crystal  symmetry  system  method  remark  result  observed
Bi3Se2Te2  C2/m  (20-1)-oriented surface  r2SCAN+rVV10  -  surface formation energy 0.2 J/m²  -
AgPd8  I4/mmm  (411)-oriented surface  r²SCAN  -  surface formation energy 1.6 J/m²  -
AgCdCuSe4Si  Pc  neutral vacant copper site  r²SCAN  -  change in net magnetic moment per vacancy 0.00 Bohr magnetons  -
NaLiBeF4  Pnma  -  r²SCAN  -  volume per atom 11 Å³ per atom  -
Sr2As  I4/mmm  -  r²SCAN  -  computed electronic band gap 0.0 eV  -
Sn15CH64  P1  -  HSE  -  computed electronic band gap 6.2 eV  -
LaMnSi  P4/nmm  -  r²SCAN  -  largest atomic magnetic moment 3.65 Bohr magnetons; min(E_non-FM) − E_FM -146 meV per magnetic atom  ordered moment = 3.27 μB (powder, for Mn, 1.4 K, neutron diffraction)
Mg3ZnO4  Cm  interstitial Fe  the study of a defect in DD-RSH-CAM (with r2SCAN's lattice and size correction)  -  min(E_T − E_V, E_C − E_T) for the deepest defect level in DD-RSH-CAM 2.52 eV  -
O7Sm3W  C222_1  -  r²SCAN  -  modulus of elasticity in shear 67 GPa; Young's modulus 170 GPa  -
O8Sb6Se  R-3  -  HSE  -  volume per atom 18 Å³ per atom  -
B90MnTa44  C2/m  -  GGA-PBEsol  the magnetic order is undecided  net magnetic moment μ 0.0 μB/atom  -
DyEr3  P6_3/mmc  (0001)-oriented surface  r²SCAN  on (0001), next to Dy and Er  adsorption energy ΔE_ads of H2 dissociated into neighboring fragments, calculated with r2SCAN -2.17 eV  -
BaZnGe  P63/mmc  -  r2SCAN+rVV10  -  computed electronic band gap 0.0 eV  -
Ca3Ga2Sn2  Immm  -  r²SCAN  -  theoretical density 4.32 g/cm^3; decomposition energy ΔE_d (compound minus competing phases) 10 meV/atom; cohesive energy per atom 3.31 eV/atom; DOS at the Fermi level 0.25 per eV per atom  -
As4Cd2Pb  Pnma  -  r²SCAN  -  modulus of elasticity in shear 18 GPa; Young's modulus 48 GPa  -
CoSc7Br12  R-3  -  TASK  -  computed energy difference ΔE_g between the smallest direct and fundamental band gaps in TASK 0.02 eV  -
Al2BiSe4  P4/nnc  -  r2SCANh  -  net magnetic moment μ 0.0 μB/atom  -
K3O8P2Tb  P2_1/m  -  r²SCAN  -  formation energy per atom -2.8 eV/atom  -
CdHg2  I4/mmm  -  r²SCAN  -  theoretical density 11.92 g/cm^3; decomposition energy ΔE_d (compound minus competing phases) 8 meV/atom; cohesive energy per atom 0.66 eV/atom; DOS at the Fermi level 0.28 per eV per atom  -
Ba3O11Te4  P-1  -  r²SCAN  -  volume per atom 19 Å³ per atom  volume = 18.23 Å³/atom (diffraction)
As4Hf3Ni4  Pm  -  r2SCAN+rVV10  -  theoretical density 10.34 g/cm^3; decomposition energy ΔE_d (compound minus competing phases) 15 meV/atom; cohesive energy per atom 5.53 eV/atom; DOS at the Fermi level 0.14 per eV per atom  -
Ba2GeP2  P2_1/c  -  r²SCAN  -  theoretical density 4.53 g/cm^3; decomposition energy ΔE_d (compound minus competing phases) -26 meV/atom; cohesive energy per atom 4.00 eV/atom  -
Zr6N  P-31m  (2-1-11) surface  r²SCAN  -  surface formation energy 1.8 J/m²  -
MnTa2  I4/mmm  (105)-oriented surface, non-spin-polarized  r²SCAN  -  WF 4.3 eV  -